BaMg3O4 (Cmmm) / r²SCAN / mean electron effective mass 0.32 m_e
trigonal Ti2SnSSe5 (P3m1, #156), constrained to the Hf2SnSSe5 lattice / GW (G0W0 from HSE06) / theoretical band gap 1.0 eV
Pt5CuP (P4/mmm), +1.5% biaxial strain in the (001) plane / PET-MAD-S 1.6 (machine-learned potential) / energy relative to the unstrained cell 6.606 meV/atom / mean in-plane stress, positive in tension 4.633 GPa
Ta5W3 (R32), +2% uniaxial strain along [0001] / optB88-vdW / density of states within about 0.2 eV of the Fermi level 1.102 states/eV per atom
monoclinic TiAlN2 (Cm, #8) / HSE06 / theoretical band gap 0.0 eV
monoclinic MoSe2 (molybdenum diselenide) (C2/m, #12) / r²SCAN (remark: doubtful: it includes the strain energy of another functional's geometry) / formation energy -0.6 eV/atom; vs experiment: MoSe2 (P63/mmc): formation enthalpy = -0.8091 eV/atom (powder, 298.15 K, fluorine-combustion calorimetry)
In3GaTe4, 2D sheet, +1.5% uniaxial strain along the shortest lattice vector, other dimensions fixed / PBEsol / electron affinity 4.1 eV
EuCo4P3 (P4/mmm) / r²SCAN / elastic constant C13 79.16 GPa / elastic constant C33 149.3 GPa / elastic constant C44 72.77 GPa / largest spin moment on one atom 6.785 μB / Poisson's ratio (Hill average) 0.240 / longitudinal speed of sound in a polycrystal 5.777 km/s
DyCuOSe (P4/nmm), -0.75% biaxial strain in the (100) plane / r²SCAN / largest spin moment on one atom 4.803 μB
PdPt4 (C2/m), at 8 GPa / r²SCAN / volume 15 Å³/atom
orthorhombic ThBi (Imma, #74) / HSE06 (remark: doubtful: it includes the strain energy of another functional's geometry) / formation energy -0.4 eV/atom
Ru3CuGa4 (R-3m) / PBEsol / formation energy -0.3 eV/atom
orthorhombic Ga4SbAs3 (Cmc21, #36) / evGW@r²SCAN / theoretical band gap 1.1 eV; vs experiment: GaAs0.75Sb0.25 (alloy, F-43m): band gap = 1.08 eV (film, 300 K, photoemission)
orthorhombic Pb3STe2 (Immm, #71), +1.5% (010) biaxial strain / GLLB-SC / hole mass (harmonic mean over directions) 0.163 m_e
Zr2TaMn3 (P4/mmm), +1.6% uniaxial strain along [001] / r²SCAN / theoretical band gap 0.0 eV
tetragonal Tl2TeO4 (I4/mmm, #139) / PBEsol / lowest optical phonon at the zone centre (negative if imaginary) 33.62 cm⁻¹ / mean electronic relative permittivity 6.425 / long-wavelength refractive index (mean over directions) 2.535
tetragonal ZrAu4 (I4/m, #87), +2% (001) biaxial strain / MACE-MPA-0 (machine-learned potential) / volume 19 Å³/atom
tetragonal SrNbPO2 (P4/mmm, #123) / PBEsol / formation energy -2.0 eV/atom
PtGe4 (P3121) / r²SCAN / volume 18 Å³/atom
SiO2 (P6222) / r²SCAN (remark: doubtful) / hole mass (harmonic mean over directions) 2.772 m_e
monoclinic FeCo3Pt (P21/m, #11) / HSE06 / density of states within about 0.2 eV of the Fermi level 0.269 states/eV per atom / spin polarisation near the Fermi level -28.81 % / largest spin moment on one atom 3.421 μB
trigonal Mo2C (dimolybdenum carbide) (P-31m, #162) / HSE06 (remark: doubtful: it includes the strain energy of another functional's geometry) / formation energy -0.1 eV/atom; vs experiment: Mo2C (cph metal sublattice): formation enthalpy = -46 kJ/mol (298 K)
trigonal AcRuCoO6 (P-31m, #162) / optPBE-vdW / largest spin moment on one atom 0.734 μB
monoclinic Cu5Au5Sn2 (P2, #3), external pressure of 10 GPa / r²SCAN / volume 15 Å³/atom